Simulation summary

formula  space group  system  theory  remark  result  experiment
CaBaGe2O6  Fm-3m, cubic  -  hybrid DFT (HSE06)  -  calculated direct band gap 1.814 eV; harmonic average of the effective mass of holes over crystal directions 0.931 m0  -
SiGe3  R3m, rhombohedral  (0001) in-plane biaxial strain of -1.5%  GFN1-xTB (tight binding)  doubtful: the gap is so narrow that the bands may be crossed or inverted  calculated direct band gap 0.725 eV  -
Ga3InAu4Hf4  P-43m, cubic  at a pressure of 2 GPa  hybrid DFT (HSE06)  -  calculated direct band gap 0.761 eV  -
Sn2Ge2Se3Te  Pm  +4.5% uniaxial strain along [010], other dimensions held  DD-RSH-CAM  -  calculated direct band gap 1.057 eV  -
Pb2Nb2O7  Cmc21  -  HISS  -  calculated direct band gap 4.579 eV; harmonic average of the effective mass of holes over crystal directions 1.304 m0  -
AlInCuLiTe4  I-4, tetragonal  +3% [110] uniaxial strain, lateral dimensions fixed  hybrid DFT (HSE06)  -  calculated direct band gap 1.964 eV  -
Sn2S3Se  Ima2, orthorhombic  (001) in-plane biaxial strain of -2%  TASK  -  calculated direct band gap 1.517 eV  -
VAg3S3Se  R3m, rhombohedral  -  DFT (LDA)  -  calculated direct band gap 0.960 eV  -
LiCaCoH6  F-43m  +2% biaxial strain in the (110) plane  PBE0  -  calculated direct band gap 5.240 eV  -
Bi2Sr3Se6  R-3m, rhombohedral  -1.5% [1-100] uniaxial strain, lateral dimensions fixed  r2SCAN+D3(BJ)  -  calculated direct band gap 1.005 eV  -
ZnHg5S5Te  Cm, monoclinic  -  r2SCAN0  -  calculated direct band gap 1.412 eV  -
cubic Cu3N  -  -  hybrid DFT (HSE06)  -  calculated direct band gap 1.693 eV  Cu3N (Pm-3m): smallest direct gap 1.79 eV (direct Tauc gap, N-rich film sputtered in pure N2 at 3.5 Pa, surface oxidised, transmission)
AuRb4Cl3  Pm-3m, cubic  -  PBEsol0  -  calculated direct band gap 5.024 eV  -
SnHfO4  Cmmm, orthorhombic  -  TM  -  calculated direct band gap 2.488 eV  -
CdBeGe2As4  I-4, tetragonal  [001] axis strained uniaxially by -2%  hybrid DFT (HSE06)  -  calculated direct band gap 1.199 eV; E_strain 2.221 meV per atom; uniaxial stress σ (positive in tension) -1.554 GPa  -
TiSiO4  Cmmm  +1.5% shear strain between [010] and [001]  DD-RSH-CAM  -  calculated direct band gap 3.693 eV  -
Sr4Sn2TeSe5  C2/m  -  AK13  -  calculated direct band gap 2.353 eV  -
TiSe2  R3m, rhombohedral  -  vdW-DF2  doubtful: the gap is so narrow that the bands may be crossed or inverted  calculated direct band gap 0.667 eV  TiSe2 (P-3c1): band gap 0.15 eV (film, 1 layer, 10 K, ARPES)
stannite CdCu2SiTe4  -  -  HLE17  -  calculated direct band gap 0.901 eV  -
TaCu3S2Te2  Cmm2, orthorhombic  at a pressure of 6 GPa  GLLB-SC  -  calculated direct band gap 2.005 eV  -
Sc2SSeH2  P-3m1, trigonal  -  SCAN  -  calculated direct band gap 1.302 eV  -
cubic CdTe  -  [110] axis strained uniaxially by +3%  hybrid DFT (HSE06)  -  calculated direct band gap 1.410 eV  unstrained CdTe (F-43m): band gap 1.51 eV (single crystal, 300 K, optical absorption)
α-Bi2O3  -  at a pressure of 5 GPa  hybrid DFT (HSE06)  -  calculated direct band gap 3.417 eV  Bi2O3 (β, tetragonal, P-421c) at ambient pressure: band gap 2.58 eV
GaCd2CuS4  I-4, tetragonal  -  HISS  -  calculated direct band gap 2.457 eV; harmonic average of the effective mass of holes over crystal directions 0.495 m0  -